DFT results

| compound | symmetry | case | measured | functional | result |
|---|---|---|---|---|---|
| Ca2Pd3Be | R-3m, #166 | - | - | r²SCAN | density 6.46 g/cm^3; energy above the convex hull of competing phases 25 meV atom⁻¹; atomisation energy per atom 4.01 eV/atom; electronic DOS g(EF) 0.30 per eV per atom |
| NaGaSi2O6 | P-4, #81 | - | NaGaSi2O6 (C2/c): volume 10.40 Å³/atom (110 K, diffraction) | r²SCAN | volume 14.5 Å³ per atom |
| Rb3N2Br9 | P4/mmm, #123 | - | - | r²SCAN | density 2.82 g/cm^3; energy above the convex hull of competing phases 63 meV atom⁻¹; atomisation energy per atom 2.55 eV/atom |
| CsLiPt | P4/nmm, #129 | - | - | HSE06 | computed direct band gap 1.47 eV |
| NaCrTe2 | P-3m1, #164 | - | - | HSE06 | computed band gap 0.82 eV |
| BeCN2 | I-4m2, #119 | - | - | r²SCAN | r2SCAN-calculated ε_inf 3.51 |
| CuSnF3 | R3m, #160 | - | - | DD-r²SCANH with spin-orbit coupling | computed band gap 3.69 eV |
| Bi2Ge2O7 | P-1 | - | - | r²SCAN | density 6.94 g/cm^3; energy above the convex hull of competing phases 40 meV atom⁻¹; atomisation energy per atom 4.52 eV/atom |
| Mn4Mo3O13 | R3, #146 | - | - | r²SCAN+U | net magnetization 0.00 μB/atom |
| ZrIr3B2 | P6/mmm | - | - | PBE | density 14.57 g/cm^3; energy above the convex hull of competing phases 70 meV atom⁻¹; atomisation energy per atom 7.37 eV/atom; electronic DOS g(EF) 0.37 per eV per atom |
| Mg2NbNiB4 | R-3m | - | - | r²SCAN | E_f -0.32 eV/atom |
| Ba2TiMoO6 | Fm-3m, #225 | - | - | r²SCAN | E_f -3.02 eV/atom |
| GeF2 | Cmc21, #36 | - | - | r²SCAN | computed direct band gap 4.90 eV |
| BiAuTe | C2/c | - | - | r²SCAN+rVV10 | shear modulus of elasticity 21.9 GPa; Young's modulus E 55.6 GPa |
| CrVF6 | R-3 | transition: Curie | - | PBE force theorem | θCW (magnetic force theorem) 164 K; magnon bandwidth from the magnetic force theorem 86 meV; spin-wave stiffness constant (magnetic force theorem) 71 meV Å² |
| LaFe2Si2 | I4/mmm | double counting: fixed, kelvin: 600 | - | PBEsol+DMFT at 600 K with a fixed double counting, paramagnetic | computed paramagnetic-phase band gap from dynamical mean-field theory 0.0 eV; DFT+DMFT mass enhancement factor 1.8; DMFT-calculated electronic heat capacity coefficient per f.u. 22.1 mJ/(mol K²); long-time local moment from DMFT 0.8 Bohr magnetons; DMFT instantaneous local magnetic moment 1.93 Bohr magnetons |
| Pb4GdTe5 | C2/m, #12 | - | - | r²SCAN+rVV10 | volume 33.9 Å³ per atom |
| Tm2Au5 | C2/m | - | - | PBE | E_f -0.76 eV/atom |
| MnFeO2(OH)2 | Fdd2, #43 | - | - | r²SCAN | degree of spin polarisation of a current flowing in the best direction 0.0 %; largest altermagnetic splitting between spin-up and spin-down bands 0.00 eV; average altermagnetic (AM) splitting of opposite-spin bands 0.000 eV; stabilization energy of the best altermagnetic state over the best non-altermagnetic state -65.3 meV per magnetic atom |
| Mn2TaGa | Fm-3m | - | - | r²SCAN | largest atomic magnetic moment 3.13 Bohr magnetons; magnetization 1.01 T; absolute DOS spin polarization at EF 6 %; energy of the lowest non-ferromagnetic order relative to the ferromagnetic state 60 meV per magnetic atom |
| Ta3WS8 | R3m, #160 | - | - | r²SCAN+rVV10 | density 7.12 g/cm^3; energy above the convex hull of competing phases 11 meV atom⁻¹; electronic DOS g(EF) 0.55 per eV per atom |
| BaPbF6 | R-3m, #166 | - | - | HSE06 | computed direct band gap 5.34 eV |
| ThSbI | F-43m, #216 | - | - | r²SCAN+rVV10 | shear modulus of elasticity 13 GPa; Young's modulus E 36 GPa |
| LuAgCu4S4 | P2/c | - | - | HSE06 | net magnetization 0.00 μB/atom |